Formula	Symmetry	System	Method	Remark	Result	lab value
SrMgLa2O5	Immm	-	r2SCAN meta-GGA	-	directionally averaged hole effective mass (harmonic mean) 1.541 mₑ	-
Br2 Fe1	No. 12	in the MnBr2 lattice	PBEsol+SOC	-	magnetic moment 0.00 μ_B/atom	unstrained Br2 Fe1 (P-3m1): saturation moment per atom = 1.416 μB (in a saturating field, 4.2 K, magnetization above the metamagnetic transition at 3.15 T)
K2AlF6	P-3m1	at 15 GPa	WC	-	volume 10.9 Å³ per atom	-
Mn4 V1 W1	No. 164	in the NbWMn4 lattice	DFT (PBEsol)	-	bulk elastic modulus 235 GPa	-
zinc-blende MgTe	-	-	revPBE0	-	strong-absorption onset (α = 10 μm⁻¹) 4.916 eV; reflectance at 589 nm 14.67 %; index of refraction at 589 nm 2.242; Im(ñ) at 589 nm 0.000; index of refraction at 193 nm 2.198; Im(ñ) at 193 nm 2.546	-
Al1 F6 Ni1 Tl1	No. 149	(0001) plane strained biaxially by +3.6%, remaining dimensions unchanged	WC	-	magnetic moment 0.22 μ_B/atom	-
Fe1 Ru1 Sn1 Zr1	No. 129	-	PBEsol+DMFT	-	computed E_gap 0.00 eV	-
MoP2	C2/m	-	DFT (PBEsol)	-	volume 14.3 Å³ per atom	-
ordered Y2Se0.5Te2.5	No. 12	(010) in-plane biaxial strain of +2.4%	MACE-MPA-0 (machine-learned potential)	-	energy difference ΔE with respect to the unstrained lattice 7.486 meV/atom; average in-plane stress (tensile positive) 1.385 GPa	-
Mg1 Mn1 Pt1 Rh1	No. 216	-	MACE-MPA-0 (machine-learned potential)	-	volume 14.9 Å³ per atom	-
TaCo3Si5	I-4m2	-	PET-OMat-S (machine-learned potential)	-	bulk elastic modulus 175 GPa	-
Cd3Zn2Te5	Cm	+1.6% biaxial strain in the (100) plane	vdW-DF-cx	-	computed min. direct gap 0.742 eV	Zn0.40Cd0.60Te (alloy, F-43m): band gap = 1.84 eV (film, 4.5 K, exciton photoluminescence plus binding energy)
NbAlN	P4/nmm	-	MACE-MPA-0 (machine-learned potential)	-	lowest zone-center optical phonon frequency (negative if imaginary) 105.2 cm-1	-
Ti2Co4AlIr	P4/mmm	-	MACE-MPA-0 (machine-learned potential)	-	lowest zone-center optical phonon frequency (negative if imaginary) 122.8 cm-1	-
Ba2 Bi1 O6 Ta1	No. 148	under an applied pressure of 9 GPa	HSE06@PBE	-	computed min. direct gap 3.464 eV	Ba2 Bi1 O6 Ta1 (R-3): band gap = 3.2 eV (film, 40 nm, optical absorption)
YAgTe2	P-3m1	-	AM05+U	-	volume 27.4 Å³ per atom	-
Ag5 Cu3	No. 10	-	PET-OMAD-S (machine-learned potential)	-	G_Hill 33.83 GPa; Young's modulus (Voigt–Reuss–Hill average) 93.15 GPa; Poisson's ratio (Voigt–Reuss–Hill average) 0.377; longitudinal wave velocity of the polycrystalline aggregate 4.074 km s⁻¹; transverse sound velocity v_t of the polycrystalline aggregate 1.810 km s⁻¹; elastic-constant Debye temperature T_D 248.4 K	-
Br1 F6 K1	No. 166	-	BEEF-vdW	doubtful: it includes the strain energy of another functional's geometry	formation enthalpy -1.60 eV/atom	-
K1 Nb1 O3	No. 221	+3% strain applied along the [001] axis	DFT (PBEsol)	-	volume 12.9 Å³ per atom	unstrained K1 Nb1 O3 (P4mm): volume = 12.98 Å³/atom (diffraction)
Bi1 Cl6 Cs2 Li1	No. 225	-	HSE06 hybrid DFT	-	computed E_gap 4.58 eV	-
C3 Nb2 Ti2	No. 166	-	r2SCAN meta-GGA	-	unit cell dimension a 3.108 angstrom; unit cell dimension c 29.87 angstrom; theoretical density 6.330 g/cc; mean distance to the closest neighbouring atom 2.148 angstrom	-
Ba1 O4 Pt1 Tl2	No. 119	-	MACE-MPA-0 (machine-learned potential)	without LO-TO splitting	highest-frequency Γ mode without LO–TO splitting 503 cm-1	-
Be2 Hf1	No. 191	-	PET-MAD-S 1.6 (machine-learned potential)	-	volume 13.1 Å³ per atom	-
Fe3 In2	No. 166	-	MACE-MPA-0 (machine-learned potential)	-	bulk elastic modulus 84 GPa	-